{"formula": "ThCr2Si2-type Co2TlS2", "sg": "I4/mmm", "xc": "DFT (PBE)", "V/N [Å^3/atom]": 18.2, "experiment": "volume = 18.13 Å³/atom (diffraction)"}